With PET-MAD-S 1.6 (machine-learned potential), we obtain for Zn2GeSiN4 [I-4] (-2% biaxial strain in the (001) plane) an average volume per atom of 11 Å³/atom.
With r2SCAN+D3(BJ)+SOC, we obtain for tetragonal ordered Ta3ZnAl0.5In1.5 [I4mm] an average volume per atom of 17 Å³/atom.
With PBEsol, we obtain for rhombohedral Au3In4 [R-3m] an average volume per atom of 22 Å³/atom.
Calculations on RuGeSi [P-62m] with PBEsol yield an average volume per atom of 14 Å³/atom.
With r2SCAN, we obtain for cubic MgInGa4O8 [F-43m] an average volume per atom of 11 Å³/atom.
Calculations on tetragonal Zr4Ta4AgAu3 [I4mm] with HSE06 yield an average volume per atom of 19 Å³/atom.
Calculations on Ge2C [I-4m2] with PET-MAD-S 1.6 (machine-learned potential) yield an average volume per atom of 15 Å³/atom.
Calculations on orthorhombic V2W3C5 [Amm2] with r2SCAN+D3(BJ) yield an average volume per atom of 10 Å³/atom.
Calculations on monoclinic GaAl3N3As [Cm] (P = 2 GPa) with LDA yield an average volume per atom of 13 Å³/atom.
With vdW-DF-cx, we obtain for cubic ZrRu2Si [Fm-3m] (uniaxial strain ∥ [001]: -1%) an average volume per atom of 15 Å³/atom.
With AM05, we obtain for cubic ordered Cs0.5Rb0.5VN2 [F-43m] (uniaxial strain ∥ [110]: -2%) an average volume per atom of 18 Å³/atom.
With SOGGA11, we obtain for monoclinic V3C2N [C2/m] an average volume per atom of 9 Å³/atom.
Calculations on TiNbRh4Al2 [Pmm2] with r2SCAN yield an average volume per atom of 15 Å³/atom.
Calculations on Ag2LaAs2 [P-3m1] with PBEsol yield an average volume per atom of 22 Å³/atom.
With HISS, we obtain for trigonal Pb2SnSTe2 [P3m1] (P = 6 GPa) an average volume per atom of 28 Å³/atom.
With PBEsol, we obtain for monoclinic BeCu2BrCl3 [Cm] ((010) biaxial strain, ε = -0.8%) an average volume per atom of 20 Å³/atom.
Calculations on Sn3Ge8Pb [P3m1] with GFN1-xTB (tight binding) yield an average volume per atom of 27 Å³/atom.
With PET-OMat-S (machine-learned potential), we obtain for HfTi2 [P-62m] an average volume per atom of 19 Å³/atom.
With MACE-MPA-0 (machine-learned potential), we obtain for orthorhombic TaAu [Cmme] (P = 5 GPa) an average volume per atom of 17 Å³/atom.
With r2SCAN, we obtain for monoclinic AgPbBi [C2/m] an average volume per atom of 29 Å³/atom.
With MS0, we obtain for K2LiOCl [P4/mmm] an average volume per atom of 21 Å³/atom.
With r2SCAN+D3(BJ)-ATM, we obtain for orthorhombic ordered HgSe0.5S0.5 [Cmmm] an average volume per atom of 29 Å³/atom.
With r2SCAN, we obtain for cubic ErMnCo4 [F-43m] an average volume per atom of 14 Å³/atom.
With optB86b-vdW, we obtain for tetragonal AgAlSnS4 [I-4] an average volume per atom of 24 Å³/atom.
With r2SCAN+SOC, we obtain for cubic TaV [Pm-3m] (SL with (m, n) = (1, 1)) an average volume per atom of 16 Å³/atom.
With HSE12s, we obtain for tetragonal ScPt2Ag [I4/mmm] an average volume per atom of 16 Å³/atom.
With LDA, we obtain for orthorhombic KAs [Cmcm] an average volume per atom of 29 Å³/atom. In the lab, KAs (P212121) shows a volume of 31.13 Å³/atom (293 K, diffraction).
With SevenNet-l3i5 (machine-learned potential), we obtain for monoclinic MgAgF4 [P21/c] an average volume per atom of 13 Å³/atom.
Calculations on cubic ordered RuAl0.75Ga0.25 [Im-3m] with r2SCAN yield an average volume per atom of 13 Å³/atom.
Calculations on La3LuLi4O4 [I4mm] with optPBE-vdW yield an average volume per atom of 24 Å³/atom.
With MACE-MPA-0 (machine-learned potential), we obtain for trigonal SrBi2O6 [P-31m] (P = 9 GPa) an average volume per atom of 15 Å³/atom. Measurements on SrBi2O6 (P-31m) at ambient pressure find a volume of 15.77 Å³/atom (diffraction).
With PBEsol, we obtain for LiCaYF6 [P3] an average volume per atom of 11 Å³/atom.